Calculated properties

Mg2 Pb2 S3 Se1 (R3m) by MACE-MPA-0+D3(BJ) (machine-learned potential) -> elastic stiffness constant C44 45.07 GPa, ν (Hill average) 0.274, longitudinal acoustic velocity (polycrystalline average) 4.228 km s⁻¹, transverse sound velocity v_t of the polycrystalline aggregate 2.358 km s⁻¹, elastic Debye temperature θ_D 278.2 K
Rb2NiPbO4 (P2/m) by r²SCAN -> crystallographic density D_x 6.929 g/cm3, average nearest-neighbor distance 2.303 Å, lattice parameter a 5.630 Å, b-axis lattice constant 3.371 Å, length of lattice vector c 6.587 Å, angle between the a and c axes of the conventional cell 106.2 deg
Cd1 Hg1 S2 (R3m), +0.75% biaxial strain in the (10-10) plane by GGA-PBEsol -> total energy per atom referenced to zero strain 0.681 meV per atom, direction-averaged in-plane stress σ_ip (positive for tension) 0.582 GPa
Ac2 I2 Si1 (P-3m1), +1% biaxial strain in the (0001) plane by r2SCANh -> calculated band gap 1.0 eV
Ag1 Al3 In1 Ru2 (Amm2), +1.2% biaxial strain in the (001) plane by r²SCAN -> lattice parameter a 4.692 Å, b-axis lattice constant 4.685 Å, length of lattice vector c 19.89 Å, crystallographic density D_x 7.683 g/cm3, average nearest-neighbor distance 2.635 Å, shortest bond length from Ag to its first coordination sphere 2.699 Å
Mg3Cu2Pb2P4 (P-3m1) by PET-OMat-S (machine-learned potential) -> min. optical phonon freq. at Γ (imag. as negative) 31.23 cm⁻¹
Ge9 Pb1 (I-4m2), +1% biaxial strain in the (100) plane by GGA-PBEsol -> density of states within about 0.2 eV of the Fermi energy 0.103 states/eV per atom, total energy per atom referenced to zero strain 1.459 meV per atom, direction-averaged in-plane stress σ_ip (positive for tension) 1.045 GPa
SrNi3O4 (Pm-3n), on the lattice of CaNi3O4 by OFR2 -> density of states within about 0.4 eV of the Fermi energy 0.345 states/eV per atom, maximum local spin moment 0.000 μ_B
Cu3 P2 Sc1 (P-3m1) by r2SCAN-L -> mean atomic volume 14 Å³ per atom
δ-tungsten mononitride by OFR2 -> mean atomic volume 10 Å³ per atom; vs lab value: volume 10.23 Å³/atom (diffraction)
C3H6Cl6Si3 (P-1), at 2 GPa by r2SCAN+D3(BJ) -> min. optical phonon freq. at Γ (imag. as negative) 56.47 cm⁻¹
PZO (R-3c), +1.5% shear strain between [1-100] and [0001] by HSE -> calculated smallest direct gap 3.639 eV, median energy of optical excitations 7.737 eV, total energy per atom referenced to zero strain -0.098 meV per atom, tangential stress 0.498 GPa
A15 V3Ga (Pm-3n) by LDA (VWN) -> density of states within about 0.2 eV of the Fermi energy 1.862 states/eV per atom
Hf2 Mo1 Pt1 (P4/mmm) by GGA-PBEsol (remark: without LO-TO splitting) -> ω_max(Γ) 198 cm⁻¹
Al2 N4 Sn1 Zn1 (Pm) by GGA-PBEsol -> calculated smallest direct gap 0.796 eV
C4H12F2CuN20 (P4nc) by HSE06+D3(BJ) -> net spin moment 0.0 μ_B/atom